{"formula": "BaRuIrGe2", "sg": "I-4m2", "xc": "r²SCAN", "real part ε1 of the complex permittivity for 633 nm light": 5.3, "imaginary dielectric function ε2(633 nm)": 13}
{"formula": "CaGaO4B", "sg": "#37", "xc": "HSE", "calculated lowest direct bandgap [eV]": 5.93, "calculated electronic band gap Eg with SOC included [eV]": 5.86}
{"formula": "Mg4NCl5", "sg": "#12", "xc": "r²SCAN+rVV10 shifted to the HSE06 gap", "index of refraction at 33° to the a-axis for a wavelength of 589 nm": 1.85, "refractive index along the b axis at 589 nm": 1.87, "n(589 nm) at 20° from c": 1.87}
{"formula": "Sb2Se", "sg": "#12", "xc": "r²SCAN+rVV10", "interband ε2 at 3 eV": 10, "interband ε2 at 5 eV": 3.2}
{"formula": "Ga2Ca2Ba", "sg": "#139", "xc": "r²SCAN", "mean net atomic charge of Ba from Bader analysis [e]": 1.12, "mean net atomic charge of Ca from Bader analysis [e]": 1.19, "mean net atomic charge of Ga from Bader analysis [e]": -1.76}
{"formula": "CuFeV", "sg": "#63", "xc": "r²SCAN", "site-resolved magnetic moment (V) [Bohr magnetons]": -1.52, "site-resolved magnetic moment (Fe) [Bohr magnetons]": 2.42, "site-resolved magnetic moment (Cu) [Bohr magnetons]": -0.06}
{"formula": "RhCoRbSe3", "sg": "#11", "xc": "r²SCAN", "remark": "With all its spins parallel, the crystal lies 71 meV per spin above this order in r2SCAN, which is far more than in the model. So its spins don't follow the model, and none of these values can be relied on", "mean atomic spin moment of cobalt including its induced spin density [Bohr magnetons]": 2.71}
{"formula": "MoNb4Ta5", "sg": "#123", "xc": "r²SCAN", "density of states at the Fermi level [per eV per atom]": 1.25}
{"formula": "InBaGe", "sg": "#156", "xc": "r²SCAN", "wavelength at the reflectance minimum [nm]": 520, "minimum reflectance of the dip [%]": 38}
{"formula": "Y3AsTe2", "sg": "#164", "xc": "r²SCAN+rVV10", "mean net atomic charge of Y from Bader analysis [e]": 1.69, "mean net atomic charge of As from Bader analysis [e]": -2.03, "mean net atomic charge of Te from Bader analysis [e]": -1.53}
{"formula": "TaTi2P2", "sg": "#127", "xc": "r²SCAN", "remark": "metallic, and in good metals electrons carry most of the heat", "bulk modulus divided by modulus of rigidity": 1.78, "compressional wave velocity [km/s]": 6.27, "transverse elastic wave velocity vt [km/s]": 3.56, "Debye sound velocity vD [km/s]": 3.95, "Debye temperature TD [K]": 482, "glass limit of κ_lat [W/m·K]": 1.2}
{"formula": "GdSO4F", "sg": "#62", "xc": "r²SCAN shifted to the HSE06 gap", "na(589 nm)": 1.61, "refractive index along the b axis at 589 nm": 1.59, "refractive index along the c axis at 589 nm": 1.61}
{"formula": "V5Ni4P4", "sg": "I4/m", "xc": "r²SCAN", "V 3d orbital occupancy per atom": 4.1, "barycentre of the filled part of the V 3d band referenced to the Fermi energy [eV]": -2.26, "Ni 3d orbital occupancy per atom": 8.8, "barycentre of the filled part of the Ni 3d band referenced to the Fermi energy [eV]": -2.50, "P 3p orbital occupancy per atom": 3.8, "barycentre of the filled part of the P 3p band referenced to the Fermi energy [eV]": -5.55}
{"formula": "InRbS2", "sg": "#15", "experiment": "volume = 29.33 Å³/atom (diffraction)", "xc": "r²SCAN+rVV10", "volume [Å3/atom]": 29}
{"formula": "C14H10ClNO3S", "sg": "#2", "xc": "r²SCAN+rVV10", "S quadrupolar coupling magnitude [MHz]": 10.1, "highest-frequency S NQR line [MHz]": 5.05, "main component Vzz of the EFG tensor at Cl [×10²¹ V/m²]": 34.5, "Cl quadrupolar asymmetry parameter ηQ": 0.09, "Cl quadrupolar coupling magnitude [MHz]": 68.1, "highest-frequency Cl NQR line [MHz]": 34.1}
{"formula": "RhSrN", "sg": "#131", "xc": "r²SCAN", "interband ε2 at 0.5 eV": 29, "interband ε2 at 0.75 eV": 13, "interband ε2 at 1 eV": 7.5, "interband ε2 at 1.25 eV": 6.3, "interband ε2 at 1.5 eV": 5.3, "interband ε2 at 2 eV": 3.4}
{"formula": "PdGa2", "sg": "Cmce", "xc": "r²SCAN", "Pd 4d orbital occupancy per atom": 9.2, "barycentre of the filled part of the Pd 4d band referenced to the Fermi energy [eV]": -3.88, "Ga 4s orbital occupancy per atom": 1.1, "barycentre of the filled part of the Ga 4s band referenced to the Fermi energy [eV]": -6.35, "Ga 4p orbital occupancy per atom": 1.9, "barycentre of the filled part of the Ga 4p band referenced to the Fermi energy [eV]": -3.68}
{"formula": "ZrP2O6F2", "sg": "#164", "xc": "r²SCAN+rVV10", "single-crystal elastic constant C11 [GPa]": 171, "single-crystal elastic constant C12 [GPa]": 48.3, "single-crystal elastic constant C13 [GPa]": 17.7, "single-crystal elastic constant C33 [GPa]": 16.5, "single-crystal elastic constant C44 [GPa]": 28.4, "single-crystal elastic constant C14 [GPa]": -14.6}
{"formula": "FeMn", "sg": "#123", "xc": "r²SCAN", "ρλ along the worst axis [×10⁻¹⁶ Ω m²]": 20.2, "degree of spin polarization of the current [%]": 26}
{"formula": "InNi5Si", "sg": "#123", "xc": "r²SCAN", "unscreened Drude plasma energy [eV]": 4.03, "smallest principal value of unscreened ħω_p [eV]": 3.87, "energy of the lowest plasmon mode [eV]": 15.04, "negative of the ratio of the real to the imaginary part of the permittivity at 633 nm": 0.52, "solar absorptance of an opaque sample [%]": 37, "light transmittance τv of a 10 nm layer [%]": 29}
{"formula": "SrMgTiPt2", "sg": "I-4m2", "xc": "r²SCAN", "plasma frequency [eV]": 2.76, "Fermi velocity vF (rms) [×10⁵ m/s]": 2.84, "ρ0λ product [×10⁻¹⁶ Ω m²]": 19.5, "plasma frequency along the direction where it is lowest [eV]": 2.35, "ωp,max [eV]": 2.94, "ρλ product along the best axis [×10⁻¹⁶ Ω m²]": 17.1}
{"formula": "GaZn2Sc3", "sg": "#164", "xc": "r²SCAN", "Ga quadrupolar coupling magnitude [MHz]": 0.245, "highest-frequency Ga NQR line [MHz]": 0.122}
{"formula": "Ag3Pt", "sg": "#12", "xc": "r²SCAN", "perceptual lightness L*": 81, "redness (a*)": 2, "CIELAB b*": 4, "metric chroma C*ab": 4}
{"formula": "BaCu4Te3", "sg": "Cmcm", "xc": "r²SCAN", "Te 5p orbital occupancy per atom": 5.0, "centroid of the occupied Te 5p PDOS (E_VBM = 0) [eV]": -3.60}